DFT results

NbWMoFe in Imm2
functional: hybrid DFT (HSE06)
magnetic moment per atom: 0.51 Bohr magnetons per atom

Fe6Co4NiPd in C2/m
functional: SCAN+rVV10
magnetic moment per atom: 2.16 Bohr magnetons per atom

CoPt3O6 in Cmmm, at 4 GPa
functional: hybrid DFT (HSE06)
remark: not the ground state
magnetic moment per atom: 0.30 Bohr magnetons per atom

full-Heusler Co2FeAl, -1% biaxial strain in the (001) plane
functional: DFT (LDA)
magnetic moment per atom: 1.19 Bohr magnetons per atom
experiment: unstrained Co2FeAl (Fm-3m): saturation moment per atom = 1.35 μB (polycrystal, 4.2 K, SQUID magnetometry)

Cs2KMoBrF5 in I4mm, +3% biaxial strain in the (001) plane, other dimensions held
functional: DFT (r2SCAN)
magnetic moment per atom: 0.30 Bohr magnetons per atom

CrNi5 in P4/mmm
functional: r²SCAN+rVV10
magnetic moment per atom: 0.61 Bohr magnetons per atom

Co4Pt in Immm, on the lattice of Co4Ni
functional: hybrid DFT (HSE06)
magnetic moment per atom: 1.69 Bohr magnetons per atom

CrCoNi2 in P4/mmm
functional: DFT-PBEsol
remark: doubtful
magnetic moment per atom: 0.28 Bohr magnetons per atom